First-principles data

compound; symmetry; system; measured; functional; remark; result
orthorhombic InGaS3 (indium gallium sulfide); Cmc21; under biaxial strain of +1.2% in the (010) plane; -; PBEsol+D3; -; me* 0.19 m_e
orthorhombic AlPb2NbO6 (aluminum lead niobium oxide); Amm2; in the unit cell of ScPb2NbO6; -; HSE06; -; calculated band-gap energy 3.51 eV
trigonal PbGeSO6; P312; -; -; r2SCAN; -; Debye temperature from elastic wave velocities 465.1 K
tetragonal HfZrSn2O8 (hafnium zirconium tin oxide); P422; -; -; r2SCAN; -; ΔHf -2.78 eV/atom
tetragonal CrIr2Ni9 intermetallic; P4/mmm; -; -; r2SCAN; -; "DOS within ~0.4 eV of EF 1.174 states/eV per atom; near-EF spin polarization -33.09 %; Voigt–Reuss–Hill shear modulus 102.1 GPa; Hill Young's modulus EH 264.6 GPa; elastic constant C11 299.0 GPa; elastic constant C12 171.6 GPa"
tetragonal CoPt2Pd2 intermetallic; I4/mmm; -; -; EAM (force field); -; "elastic constant C44 83.16 GPa; νH 0.381; polycrystalline P-wave velocity 4.529 km/s; polycrystalline transverse sound velocity 1.988 km/s; Debye temperature from elastic wave velocities 277.6 K"
monoclinic Pd5Hg intermetallic; C2/m; -; -; HSE06; -; DOS within ~0.2 eV of EF 0.862 states/eV per atom
triclinic C10H10O4S2; P-1; pressurized to 6 GPa; -; rVV10; -; hole effective mass (harmonic mean over directions) 1.085 m_e
cubic BaFeO3; Pm-3m; +1.2% uniaxial strain along [111]; unstrained BaFeO3 (cubic perovskite, Pm-3m): saturation moment per atom = 0.7 μB (powder, in a saturating field, magnetisation); PBEsol; -; net magnetic moment μ 0.70 Bohr magnetons per atom
KTlHg2Sb2; P-3m1; -; -; r2SCAN; without LO-TO splitting; highest Γ-point phonon frequency 130 1/cm
Gd2S3-type scandium oxide; Pnma; -; Sc2O3 (Ia-3): band gap = 6.0 eV (approximate); DD-RSH-CAM; -; calculated band-gap energy 4.99 eV
orthorhombic CuAsN2; Fdd2; I-4 configuration; -; Hartree-Fock; doubtful: it includes the strain energy of another functional's geometry; ΔE relative to the I-42d configuration 0.020 meV per atom
orthorhombic Pd5Zn3 intermetallic; Cmmm; under biaxial strain of +1.5% in the (010) plane; -; PBEsol; -; calculated band-gap energy 0.00 eV
tetragonal UMn2Ge2 (uranium manganese germanide); I4/mmm; -; volume = 17.12 Å³/atom (diffraction); r2SCAN; doubtful; V/N 18.7 Å^3/atom
hexagonal Hf3Zr3RuSb2 (hafnium zirconium ruthenium antimonide); P-62m; -; -; r2SCAN; -; ΔHf -0.65 eV/atom
orthorhombic Mg2Zn3S5 (magnesium zinc sulfide); Imm2; uniaxial strain ε = -0.5% along [010]; -; HSE06; -; "cell length a 3.893 Å; cell parameter along the b axis 19.46 Å; lattice parameter c 5.529 Å; crystallographic density Dx 3.212 g/cm³; mean NN distance 2.365 Å; shortest S–neighbor distance in the first coordination shell 2.350 Å"